Q: What does DD-r2SCANH with spin-orbit coupling give for Be1 H1 Sb1 Sr1 (space group P3m1)?
A: The calculated band gap is 2.02 eV.

Task: estimate the r2SCAN+rVV10 result for Ca1 I2 (space group Fd-3m).
Answer: calculated band gap 3.97 eV
Measurements on Ca1 I2 (P-3m1) find a band gap of 6.0 eV.

Task: estimate the HSE result for Ca1 O1 (space group P6<sub>3</sub>/mmc).
Answer: calculated band gap 5.12 eV
In the lab, Ca1 O1 (Fm-3m) shows a band gap of 7.0 eV.

Q: What does r²SCAN give for K2 Li1 O4 V1 (space group P2<sub>1</sub>/m)?
A: The calculated band gap is 4.19 eV.

Q: What does GW (G0W0 from r2SCAN) give for Br2 Se2 Ta1 (space group C2/m) (start: r²SCAN)?
A: The calculated band gap is 1.73 eV.

Q: What does r²SCAN give for Ba2 Hg1 S4 Zn1 (space group P2<sub>1</sub>)?
A: The calculated band gap is 1.78 eV.

Q: What does HSE give for Br2 K1 (space group C2/m)?
A: The calculated band gap is 3.10 eV.

Q: What does HSE give for Cu2 Ga4 Te7 (space group C2)?
A: The calculated band gap is 1.42 eV.
When Cu2 Ga4 Te7 (sphalerite, F-43m) is measured, the optical gap is 1.04 eV (300 K, absorption).

Task: estimate the HSE06+D3 result for CuScTe2 (space group P3m1).
Answer: calculated band gap 0.80 eV

Q: What does HSE give for Cd1 Cl3 Rb4 Sb1 (space group Pmn2<sub>1</sub>)?
A: The calculated band gap is 1.03 eV.

Q: What does HSE give for Be1 C1 N2 (space group Cmc2<sub>1</sub>)?
A: The calculated band gap is 2.04 eV.

Q: What does DD-r2SCANH with spin-orbit coupling give for B2 Cd1 O6 Ti1 (space group R-3)?
A: The calculated band gap is 5.41 eV.